compound; symmetry; system; method; remark; result; measured
AgCoMg2; P4/mmm; lattice parameters set to Mg2PtAg values; LDA; doubtful; mean carrier speed at the Fermi energy 3.487 10⁵ m/s; -
alpha-tantalum hemicarbide; P-3m1; (11-20) biaxial strain, ε = +0.8%; r²SCAN; doubtful; mean carrier speed at the Fermi energy 4.438 10⁵ m/s; -
AlAu3; P4/mmm; -; r²SCAN; doubtful; mean carrier speed at the Fermi energy 11.48 10⁵ m/s; -
ordered Ba0.5Ca0.5; Fd-3m; lattice parameters set to BaSr values; PBEsol; doubtful; mean carrier speed at the Fermi energy 1.891 10⁵ m/s; -
AgAu2Zn; Pm; -; PBEsol; doubtful; mean carrier speed at the Fermi energy 9.798 10⁵ m/s; -
Rh2ScZr; P4/mmm; -; r2SCAN+rVV10; doubtful; mean carrier speed at the Fermi energy 3.836 10⁵ m/s; -
AlAuInSc; Pmmm; lattice parameters set to ScInGaAl values; WC; doubtful; mean carrier speed at the Fermi energy 6.611 10⁵ m/s; -
AgAlSr2; P4/mmm; -; SG4; -; mean carrier speed at the Fermi energy 3.963 10⁵ m/s; -
C2CoLu; Amm2; sheared by +1.5% between the [001] and [010] axes; r²SCAN; doubtful; mean carrier speed at the Fermi energy 2.519 10⁵ m/s; -
NiAs-type scandium monotelluride; -; +3% [11-20] uniaxial strain; r²SCAN; doubtful; mean carrier speed at the Fermi energy 2.788 10⁵ m/s; -
AlAuPt2; P4/mmm; -; optPBE-vdW; doubtful; mean carrier speed at the Fermi energy 4.535 10⁵ m/s; -
GaPt; P6_3/mmc; -; LDA; doubtful; mean carrier speed at the Fermi energy 10.40 10⁵ m/s; -
CuLa; R-3m; -; PBEsol; doubtful; "mean carrier speed at the Fermi energy 3.054 10⁵ m/s; Drude plasma energy ħω_p averaged over directions 3.716 eV; ab-plane unscreened plasma frequency 3.942 eV"; -
HfMoRhTa; P4mm; -; HSEsol; doubtful; mean carrier speed at the Fermi energy 3.649 10⁵ m/s; -
CV2; P-3m1; -; LDA; doubtful; mean carrier speed at the Fermi energy 2.106 10⁵ m/s; -
B19 TiAu; Pmma; +1% biaxial strain in the (001) plane; r²SCAN; -; "mean carrier speed at the Fermi energy 3.661 10⁵ m/s; spin polarization near E_F 8.02 %; largest local magnetic moment (spin contribution) 1.012 Bohr magnetons; strain energy 2.344 meV/atom; average in-plane stress (tensile positive) 2.077 GPa"; TiAu (Pmma): ordered moment 0.15 μB (for Ti, at 2 K, by neutron diffraction, on a polycrystal)